Simulation summary

gray tin (Sn)
functional: DFT (PBE)
K$_0$: 36 GPa
measured: bulk modulus = 43 GPa (diamond cubic (alpha))

InAlNSb (space group Cm)
functional: PET-MAD-S 1.6 (machine-learned potential)
K$_0$: 54 GPa